First-principles data

- AgCl5Cs2Ge [C2/m]: r2SCAN calculated direct gap E_g^dir 2.51 eV
- barium pyroborate (Ba2B2O5) [P-1]: r2SCAN+rVV10 calculated direct gap E_g^dir 4.80 eV
- rutile manganous fluoride: HSE06 calculated direct gap E_g^dir 4.85 eV, D_calc 3.88 g/cc; vs experiment: band gap = 9.0 eV (rutile), density = 3980 kg/m³ (tetragonal, 298 K)
- Rb2BiInBr6 [P-1]: HSE06 calculated direct gap E_g^dir 1.62 eV
- BCu2GaSe4 [I-4]: HSE06 calculated direct gap E_g^dir 2.11 eV
- S3SnTl2 [C2/m]: HSE06 calculated direct gap E_g^dir 1.48 eV; vs experiment: band gap = 1.44 eV (monoclinic)
- Cs3GeI3Br2 [Pmm2]: HSE06 calculated direct gap E_g^dir 1.79 eV
- LaS4SiTl [P2_1]: HSE06 calculated direct gap E_g^dir 3.59 eV, calculated band gap including spin-orbit coupling 3.48 eV
- AlO4W [C2/m]: HSE06 calculated direct gap E_g^dir 2.39 eV
- F4K2OTe [Cmcm]: HSE06 calculated direct gap E_g^dir 6.58 eV
- indium sesquiselenide (In2Se3) [R3m]: HSE06 calculated direct gap E_g^dir 1.48 eV; vs experiment: band gap = 1.25 eV (alpha (3R), rhombohedral layered, 300 K, scanning tunnelling spectroscopy)
- indium tribromide (InBr3) [C2/m]: HSE06 calculated direct gap E_g^dir 3.76 eV
- glaserite-type BaMgNa2O8P2 [P-3m1]: HSE06 calculated direct gap E_g^dir 6.88 eV, D_calc 3.84 g/cc, decomposition energy (negative if stable) -18 meV atom⁻¹
- As2K2Si [Ibam]: r2SCAN+rVV10 calculated direct gap E_g^dir 1.61 eV
- indium(II) selenide (InSe) [Pnnm]: r2SCAN+rVV10 calculated direct gap E_g^dir 1.55 eV; vs experiment: InSe (layered): smallest direct gap = 1.42 eV (optical)
- CsO4TlW [C2/m]: r2SCAN calculated direct gap E_g^dir 4.56 eV
- LuN6ScW2 [C2/c]: HSE06 calculated direct gap E_g^dir 3.35 eV, calculated band gap including spin-orbit coupling 3.09 eV
- Al4Ga2O9 [C2/c]: HSE06 calculated direct gap E_g^dir 6.59 eV
- B2CdO6Ti [R-3]: HSE06 calculated direct gap E_g^dir 4.60 eV
- Ag2GeS3 [Cmc2_1]: HSE06 calculated direct gap E_g^dir 1.86 eV, D_calc 4.69 g/cc, decomposition energy (negative if stable) -8 meV atom⁻¹; vs experiment: smallest direct gap = 2.13 eV (powder, UV-vis diffuse reflectance), density = 4.82 g/cm³ (orthorhombic, experimental)
- NaNbS3 [R3c]: r2SCAN+rVV10 calculated direct gap E_g^dir 1.26 eV
- B2F4H4Na2 [P3m1]: HSE06 calculated direct gap E_g^dir 7.71 eV
- Ca3PSb [Pnma]: HSE06 calculated direct gap E_g^dir 1.74 eV, D_calc 2.95 g/cc, decomposition energy (negative if stable) -21 meV atom⁻¹
- CsInCl3 [Fm-3m]: HSE06 calculated direct gap E_g^dir 2.59 eV; vs experiment: CsInCl3 (charge-ordered distorted double perovskite, I4/m): optical gap = 2.9 eV (300 K, optical absorbance in diamond anvil cell)
- BaICl [Pnma]: r2SCAN calculated direct gap E_g^dir 4.16 eV
- Mg5P4Sr [P-3m1]: HSE06 calculated direct gap E_g^dir 2.68 eV
- Li2O6TiW [Pc]: r2SCAN calculated direct gap E_g^dir 3.17 eV
- zinc nickel cyanide (ZnNi(CN)4) [P4/nmm]: HSE06 calculated direct gap E_g^dir 4.36 eV
- perovskite barium zirconium trisulfide: HSE06 calculated direct gap E_g^dir 1.82 eV; vs experiment: band gap = 1.7 eV (distorted perovskite, powder, photoluminescence and diffuse reflectance)
- CuO5Y2 [I4/m], nonmagnetic calculation: r2SCAN+rVV10 calculated direct gap E_g^dir 1.23 eV
- HgAs2 [P-3m1]: HSE06 calculated direct gap E_g^dir 1.43 eV
- Br6SbY [P312]: HSE06+D3 calculated direct gap E_g^dir 3.63 eV, D_calc 4.39 g/cc, decomposition energy (negative if stable) 22 meV atom⁻¹